{"compound": "wurtzstannite copper cadmium germanium sulfide", "system": "[001] axis strained uniaxially by -0.8%", "method": "PET-OMAD-S (machine-learned potential)", "volume [Å³/atom]": 19.3, "measured": "unstrained Cu2CdGeS4 (Pmn21): volume = 19.85 Å³/atom (diffraction)"}
{"compound": "ordered TiP0.5Sb0.5", "space_group": "P63/mmc", "system": "[11-20] axis strained uniaxially by +1%", "method": "PET-OMat-S (machine-learned potential)", "volume [Å³/atom]": 18.2}
{"compound": "ScPd2Cd", "space_group": "Fm-3m", "method": "TM", "volume [Å³/atom]": 17.1}
{"compound": "NaCl-type radium oxide", "method": "HSE", "volume [Å³/atom]": 23.3}
{"compound": "Pd5Co2SiGe3", "space_group": "P3m1", "method": "MACE-MPA-0 (machine-learned potential)", "volume [Å³/atom]": 15.1}
{"compound": "Cu2Ni3Sn2", "space_group": "C2/m", "system": "P = 3 GPa", "method": "vdW-DF2", "volume [Å³/atom]": 17.4}
{"compound": "InAlAsSb", "space_group": "P4/mmm", "method": "GGA-PBEsol", "volume [Å³/atom]": 23.0}
{"compound": "PbHgSe2", "space_group": "Pmc21", "method": "GGA-PBEsol", "volume [Å³/atom]": 32.3}
{"compound": "MgGeZnSe3", "space_group": "P3m1", "method": "PET-OMat-S (machine-learned potential)", "volume [Å³/atom]": 21.1}
{"compound": "SrAg2SnS3Se", "space_group": "P1", "method": "GGA-PBEsol", "volume [Å³/atom]": 23.8}
{"compound": "ordered Cd0.25Hg0.75Te", "space_group": "I-42m", "method": "SCAN+rVV10", "volume [Å³/atom]": 33.9}
{"compound": "Mg6Si2NF", "space_group": "Fm-3m", "system": "-1.6% equibiaxial strain in (111)", "method": "BLYP", "volume [Å³/atom]": 16.3}
{"compound": "Hf3SnS5Se3", "space_group": "P3m1", "method": "rev-vdW-DF2", "volume [Å³/atom]": 23.5}
{"compound": "Au4B", "space_group": "R-3m", "method": "GGA-PBEsol", "volume [Å³/atom]": 16.0}
{"compound": "CuGaSnSe4", "space_group": "I-4", "system": "-1% equibiaxial strain in (001)", "method": "GGA-PBEsol", "volume [Å³/atom]": 24.1}
{"compound": "ilmenite zinc metastannate", "system": "[0001] axis strained uniaxially by -1%", "method": "HSE", "volume [Å³/atom]": 11.4}
{"compound": "Pt5CuP", "space_group": "P4/mmm", "system": "+2.4% uniaxial strain along [100]", "method": "GGA-PBEsol", "volume [Å³/atom]": 14.6}
{"compound": "C4HN5", "space_group": "P21/c", "system": "+1.6% equibiaxial strain in (010)", "method": "PET-MAD-S 1.6+D3(BJ) (machine-learned potential)", "volume [Å³/atom]": 12.8, "measured": "unstrained C4HN5 (P21/c): volume = 12.72 Å³/atom (200 K, diffraction)"}
{"compound": "In5SnSb2AsTe", "space_group": "P1", "system": "+3% biaxial strain in the (001) plane", "method": "BEEF-vdW", "volume [Å³/atom]": 37.8}
{"compound": "Au5Pd2Zn", "space_group": "I4/mmm", "method": "MACE-MPA-0 (machine-learned potential)", "volume [Å³/atom]": 16.9}
{"compound": "NiAs-type magnesium telluride", "space_group": "P63/mmc", "system": "+4.5% equibiaxial strain in (0001)", "method": "r²SCAN", "volume [Å³/atom]": 28.0, "measured": "unstrained MgTe (P63mc): volume = 33.00 Å³/atom (diffraction)"}
{"compound": "cubic Mn3Ga", "space_group": "Fm-3m", "method": "HSE", "remark": "doubtful", "volume [Å³/atom]": 16.0}
{"compound": "RbAgC2", "space_group": "P42/mmc", "method": "DFT-LDA", "remark": "doubtful: it relaxed to a cell whose proportions differ from the given one's by over 8%", "volume [Å³/atom]": 24.2}
{"compound": "Hf5ZrSn2Ge", "space_group": "Amm2", "method": "r²SCAN", "volume [Å³/atom]": 21.2}
{"compound": "RbPtF6", "space_group": "R-3m", "method": "optPBE-vdW", "volume [Å³/atom]": 16.5}
{"compound": "Y4AuZn", "space_group": "P4/mmm", "system": "-1.2% equibiaxial strain in (001)", "method": "BEEF-vdW", "volume [Å³/atom]": 26.4}
{"compound": "LaYCN2O2", "space_group": "P3m1", "method": "MS-B86bl", "remark": "doubtful: the cell isn't fully relaxed", "volume [Å³/atom]": 15.5}
{"compound": "Co7Al", "space_group": "Fm-3m", "system": "+0.75% equibiaxial strain in (001)", "method": "AM05", "volume [Å³/atom]": 10.5}
{"compound": "BeHgGe2P4", "space_group": "C2", "method": "PET-MAD-S 1.6 (machine-learned potential)", "volume [Å³/atom]": 19.9}
{"compound": "Rh6Pt", "space_group": "C2/m", "method": "MACE-MPA-0 (machine-learned potential)", "volume [Å³/atom]": 14.3}
{"compound": "PtNb2S6", "space_group": "C2/m", "system": "-2.4% equibiaxial strain in (001)", "method": "r2SCAN+D3(BJ)", "volume [Å³/atom]": 18.4}
{"compound": "LaCdGeI", "space_group": "R-3m", "method": "r2SCAN+D3(BJ)", "volume [Å³/atom]": 31.4}